Computed values

When Zn2Ta2O7 [C2/m] is calculated with DFT (r2SCAN), the computed minimum vertical gap between the valence and conduction bands is 4.13 eV and the computed Eg (with SOC) is 3.91 eV.

When NbSbO4 [Pnna] is calculated with DFT (r2SCAN), the computed minimum vertical gap between the valence and conduction bands is 3.04 eV and the computed Eg (with SOC) is 2.81 eV. Measurements on NbSbO4 (Pna21) find a band gap of 3.1 eV (powder, diffuse reflectance). Measurements on NbSbO4 (Pna21) find a band gap of 3.12 eV (powder).

When Cu3(SeO3)2Cl2 [C2/m] is calculated with r²SCAN+rVV10, the computed minimum vertical gap between the valence and conduction bands is 1.09 eV.

When Ba₃AsN [C2/m] is calculated with r²SCAN+rVV10, the computed minimum vertical gap between the valence and conduction bands is 1.20 eV.

We ran DFT (r2SCAN) on IrPSe [Pca2₁] and found that its computed minimum vertical gap between the valence and conduction bands is 2.28 eV and its computed Eg (with SOC) is 1.48 eV.

We ran r²SCAN+rVV10 on NaTaCl₆ [P2₁/c] and found that its computed minimum vertical gap between the valence and conduction bands is 3.19 eV and its computed Eg (with SOC) is 3.11 eV.

We ran DFT (r2SCAN) on Gd2SCl4 [C2/c] and found that its computed minimum vertical gap between the valence and conduction bands is 3.06 eV.

We ran r²SCAN+rVV10 on As₂S₅ [C2/c] and found that its computed minimum vertical gap between the valence and conduction bands is 1.60 eV.

When Sr2FeNbO6 [P21/c] is calculated with r²SCAN+U, the computed minimum vertical gap between the valence and conduction bands is 2.61 eV.

When BaGaSnH [P3m1] is calculated with DFT (r2SCAN), the computed minimum vertical gap between the valence and conduction bands is 0.55 eV and the computed Eg (with SOC) is 0.42 eV.

We ran DFT (r2SCAN) on Sr₂Al₂GeO₇ [P2₁] and found that its computed minimum vertical gap between the valence and conduction bands is 4.49 eV.

When Na4Al3Si3O12I [P-43n] is calculated with DFT (r2SCAN), the computed minimum vertical gap between the valence and conduction bands is 4.84 eV and the computed Eg (with SOC) is 4.58 eV.